Computed values

According to PET-OMAD-S (machine-learned potential), ordered Si1.5Ge0.5C (C2221) has a bulk elastic modulus of 148 GPa.
At the PBE+D4 level, the (110) surface of CsCl-type LaZn (Pm-3m) (8.0 Å film) (remark: doubtful: it includes the strain energy of another functional's geometry) shows a surface energy γ of 0.95 J m⁻².
At the r²SCAN+D3(BJ) level, trirutile-type MgBi2O6 shows a volume of 12.6 Å^3/atom.
According to DFT-r2SCAN, a Ti atom occupying an In lattice site in ordered In0.25Al0.75N (P3m1) (1 out of 4) (remark: doubtful: it includes the strain energy of another functional's geometry) has an energy of substitution of -2.91 eV.
At the DFT (LDA) level, the (11-20) surface of InAlAsSb (R3m) (3.9 Å film) shows a valence band maximum below the vacuum level of 5.02 eV.
According to DFT-PBE, delta-WN (P-6m2) has a DOS within ~0.4 eV of E_F of 0.504 states/eV per atom.
At the DFT-PBEsol level, the (10-11) surface of MgAl2 intermetallic (P-3m1) (film thickness 10.1 Å) shows a mean nearest-neighbour distance of 2.833 Å, a film thickness measured between the outermost atomic centers of 10.30 Å and a shortest interatomic distance of 2.739 Å.
At the DFT-PBEsol level, a neutral Ag-on-Cu antisite (next to 2 Ag, 4 Al and 6 Pt) in Pt5AgCu3Al3 (P2/m) (24-atom cell, from the pure elements) shows a formation enthalpy of 0.55 eV.
At the PBE+D3(BJ) level, a freestanding sheet of In3 S1 Se2 (Cm) (1-layer-thick film) shows an E_vac − E_CBM of 4.37 eV.
According to DFT-PBE, La2YAl3O9 (P-3m1) has an E_f of -3.27 eV/atom.
According to DFT-r2SCAN, the (110) surface of WMoSi4 (P4/mmm) (4.5 Å film) has a surface energy γ of 2.29 J m⁻².
At the DFT-PBE level, L12-ordered AgAu3 shows a DOS within ~0.4 eV of E_F of 0.285 states/eV per atom, an unscreened plasma energy averaged over polarisation directions of 8.013 eV, a product of resistivity and electron mean free path, averaged over directions of 9.678 10⁻¹⁶ Ω m² and a mixing enthalpy (reference states: Au and Ag, both in space group Fm-3m) of -46.28 meV atom⁻¹.
According to DFT-r2SCAN, GeSi2O6 (C2) has a lattice constant a of 8.641 Å, a unit-cell edge length b of 4.900 Å and a unit-cell parameter c of 5.487 Å.
At the DFT-r2SCAN level, a freestanding sheet of Bi4 Sb2 Te9 shows an E_vac − E_CBM of 4.36 eV.
At the PBE+D3(BJ) level, Al2 Ga1 S1 Se2 (Cm) shows a D_calc of 3.700 g/cc, a mean nearest-neighbour distance of 2.396 Å, a lattice constant a of 19.11 Å, a unit-cell edge length b of 3.687 Å, a unit-cell parameter c of 9.060 Å and a lattice parameter β (conventional cell) of 118.1 degrees.
According to HSE06@PBE, ordered Cd0.5Zn0.5S (P3m1) has a computed direct gap E_g,dir of 2.352 eV.
At the DFT-PBE level, a freestanding sheet of ordered Ta0.5Nb0.5TeSe shows a DOS within ~0.4 eV of E_F of 0.691 states/eV per atom.
According to DFT-PBEsol, a Hf atom occupying a Zr lattice site in ZrN (zirconium nitride) (P63/mmc) (25% Hf doping) has a lattice constant a of 3.153 Å, a unit-cell parameter c of 5.428 Å, an average distance from the dopant site to its 6 nearest neighbors of 2.256 Å and a per-atom volume change ΔV/V_0 of -0.815 %.
At the DFT (LDA) level, an As atom occupying a Se lattice site in ordered MgTe0.25Se0.75 (P-43m) (1 out of 12) shows a total spin moment per cell of 1 μ_B and a largest single-site spin moment (m_max) of 0.470 μ_B.
According to MACE-MPA-0+D3(BJ) (machine-learned potential), a neutral missing Te atom in ordered Mo0.5W0.5STe (P-6m2) (-0.75% biaxial strain in the (0001) plane of the ordered structure, 24-atom supercell, referenced to the pure elements) has a formation enthalpy of 1.68 eV.
At the DFT-PBEsol level, LaFe2P2 (I4/mmm) shows a lattice constant a of 3.785 Å, a unit-cell parameter c of 10.67 Å, a D_calc of 6.791 g/cc, a mean nearest-neighbour distance of 2.367 Å and a shortest interatomic distance of 2.181 Å. Experimentally, it has a = 3.838, c = 11.006 Å (295 K).
At the DFT-PBEsol level, C2 Nb1 Si1 (R3m) shows a DOS within ~0.2 eV of E_F of 0.461 states/eV per atom and a mean Fermi velocity ⟨v_F⟩ of 3.404 10⁵ m/s.
According to DFT-PBEsol, the (100) surface of TaNi3 intermetallic (Pmmn) (film thickness 4.2 Å) has a vacuum work function of 4.97 eV.
According to DFT-PBE, a neutral H interstitial in SnGe4 (C2/m) (30-atom cell, Ge-rich) (remark: doubtful: it includes the strain energy of another functional's geometry) has a formation enthalpy of 1.54 eV.